rhombohedral magnesium dioxide (MgO2) in R-3m by GW (G₀W₀@PBE) -> theoretical smallest direct gap 5.337 eV [experiment: MgO2 (Pa-3): optical gap = 4.41 eV (nanostructure, UV-Vis absorption)]
Pb6Se5Te in P3m1 by PBE -> theoretical smallest direct gap 0.910 eV
SnGeSSe in Pm, +2.25% shear strain between [010] and [100] by HSE06@PBE -> theoretical smallest direct gap 1.328 eV
zinc blende Si0.5Ge0.5, P = 4 GPa by GW (G₀W₀@PBEsol) -> theoretical smallest direct gap 3.157 eV
In3GaP2As2 in Cm, -0.8% biaxial strain in the (010) plane by WC -> theoretical smallest direct gap 0.188 eV
ordered InSe0.5S0.5, freestanding sheet, +1% equibiaxial in-plane strain by r²SCAN -> theoretical smallest direct gap 1.878 eV
rhombohedral diboron triselenide (B2Se3) in R-3c by rev-vdW-DF2 -> theoretical smallest direct gap 0.948 eV
rhombohedral YInAl2O6 in R32 by LDA -> theoretical smallest direct gap 2.335 eV
rhombohedral ZrSnPtSe6 in R3, -1.6% equibiaxial strain in (0001) by rev-vdW-DF2 -> theoretical smallest direct gap 0.962 eV
cuprite (red copper oxide) by LAK -> theoretical smallest direct gap 0.854 eV [experiment: band gap = 2.1 eV (298 K)]
rhombohedral lithium hexafluoroarsenate(V) (LiAsF6) in R-3, fixed LiPF6 cell by HSE06@PBE -> theoretical smallest direct gap 8.014 eV
hexagonal barium dichloride, -3% strain along the [0001] axis, no transverse cell relaxation by PBE0@PBE -> theoretical smallest direct gap 6.459 eV
triclinic bismuth vanadium tetraoxide (BiVO4) in P-1, P = 5 GPa by LDA -> theoretical smallest direct gap 1.730 eV
monoclinic ordered Hf0.5Zr0.5O2 in Pc by GW (G₀W₀@PBE) -> theoretical smallest direct gap 5.429 eV
2H-WSe2 in P63/mmc, -3.6% uniaxial strain along [0001] by LDA -> theoretical smallest direct gap 1.534 eV [experiment: WSe2 (P63/mmc): smallest direct gap = 1.69 eV (as the energy of the A exciton, extrapolated to 0 K, by reflectance contrast spectroscopy, on a flake 20 nm thick)]
magnesium dibromide (MgBr2), freestanding sheet by LDA -> theoretical smallest direct gap 5.127 eV
cubic ordered Hf0.75Ti0.25O2 in P-43m by B3LYP -> theoretical smallest direct gap 5.448 eV
tetragonal ordered PbZr0.5Ti0.5O3 in P4/mmm by HSE06 -> theoretical smallest direct gap 3.323 eV
orthorhombic Ag5SbS4 in Cmc21, +2% equibiaxial strain in (010) by HSE06@PBE -> theoretical smallest direct gap 1.315 eV [experiment: unstrained Ag5SbS4 (stephanite, Cmc21): band gap = 1.6 eV]
CdI2-type stannic selenide, -1% equibiaxial strain in (0001) by HSE06@PBE -> theoretical smallest direct gap 1.734 eV [experiment: unstrained SnSe2 (CdI2 type, P-3m1): smallest direct gap = 1.97 eV (single crystal, 77 K, allowed direct transitions, optical absorption edge)]
monoclinic Cs5RbCl6 in P2/m by PBE -> theoretical smallest direct gap 4.986 eV
rock-salt NaCl in Fm-3m, +1% uniaxial strain along [001] by PBE -> theoretical smallest direct gap 5.162 eV [experiment: unstrained NaCl (Fm-3m): band gap = 8.75 eV]
high cristobalite (silicon(IV) oxide) by HSE06 -> theoretical smallest direct gap 7.098 eV [experiment: SiO2 (P42/mnm): optical gap = 8.75 eV (single crystal, 290 K, optical absorption threshold)]
rhombohedral ordered AlP0.5Sb0.5 in R3m, ε_[0001] = -3%, uniaxial by PBE -> theoretical smallest direct gap 0.383 eV